First-principles data

AMSET (on HSE06's bands) predicts that Ba4Bi2O (I4mm) has a μe in the photodiode of 106.9 cm² V⁻¹ s⁻¹ and a mobility μp of holes in the photodiode material of 137.5 cm² V⁻¹ s⁻¹.
r²SCAN gives LaC (P-1) a magnetic moment per atom of 0.00 Bohr magnetons per atom.
r²SCAN predicts that half-Heusler LiAlSi has a V/N of 17.3 Å³ per atom. Measurements on it find a volume of 17.38 Å³/atom (diffraction).
r²SCAN predicts that rhombohedral Sc₂SeS (R3̄m) has a shear modulus of 51 GPa and a Young's modulus of 131 GPa.
r2SCAN+rVV10 gives tetragonal RbNaS (P4/nmm) a shear modulus of 13 GPa and a Young's modulus of 34 GPa.
r²SCAN predicts that orthorhombic Ca₃Au₂Ge₃(130) surface (Cmcm) has an E_vac − EF of 3.64 eV.
r²SCAN gives orthorhombic Zr₄CoN₂ (Cmcm) a largest atomic magnetic moment of 0.90 μB, a saturation magnetization of 0.00 T, a magnitude of the spin polarization at the Fermi level of 0.00 % and an energetic preference for ferromagnetism over the lowest-lying alternative ordering of -5 meV per magnetic atom.
r2SCAN+U gives rhombohedral SnV₆O₁₂ (R3̄) a ρ_calc of 5.36 g/cm^3, a ΔE vs. competing phases of 61 meV per atom and an electronic DOS g(EF) of 0.25 per eV per atom.
phonons at Γ and the response to a field (r2SCAN) predicts that AgInS2 (Pna21) (temperature: 600, bands: hse06, carriers: electrons, doping: 19) has a static permittivity entered in the AMSET transport calculation of 9.4 and a polar phonon effective energy ħω_eff of 33 meV.
r2SCAN+rVV10 gives orthorhombic CrTeBr (Pmmn) (remark: the magnetic order is undecided) a magnetic moment per atom of 1.02 Bohr magnetons per atom.
GGA-PBEsol predicts that orthorhombic ZrPdSb(112) surface (Pnma) has a specific surface energy of 1.30 J/m^2.
r²SCAN gives tetragonal W₂SiB₂ (P4/mbm) a V/N of 10.5 Å³ per atom.